First-principles data

Ag2AsGaO4 (space group P-3m1) / MS-B86bl / volume: 13 A^3/atom
EuSi₂ (space group P6/mmm) / SevenNet-0 (machine-learned potential) (remark: not the ground state) / volume: 21 A^3/atom; vs measured: volume 21.24 Å³/atom (diffraction)
L12 NbRu3 (space group Pm-3m), +1% uniaxial strain along [001] / PET-OMAD-S (machine-learned potential) / volume: 14 A^3/atom
F (space group C2/m), at 1.5 GPa / optB86b-vdW / volume: 12 A^3/atom
AuK₂Cs₃Sb₂ (space group R-3m), (0001) plane strained biaxially by -1.2% / optB88-vdW / volume: 41 A^3/atom
GeSe (space group Pmn2₁) / r²SCAN+rVV10 / volume: 23 A^3/atom; vs measured: GeSe (Pnma): volume 22.57 Å³/atom (diffraction)
AlMg₃N₃ (space group P4/mmm) / SevenNet-0 (machine-learned potential) / volume: 12 A^3/atom
Sn2PbSi5 (space group Cm) / PET-MAD-S 1.6 (machine-learned potential) / volume: 26 A^3/atom
Au4CuSi (space group P4/mmm) / r²SCAN / volume: 18 A^3/atom
Cu₂Mo (space group Fd-3m) / MS2 / volume: 13 A^3/atom
SnPd₂Cu (space group P4/mmm) / GGA-PBEsol / volume: 15 A^3/atom
Be2SnSiP4 (space group I-4) / GGA-PBEsol / volume: 18 A^3/atom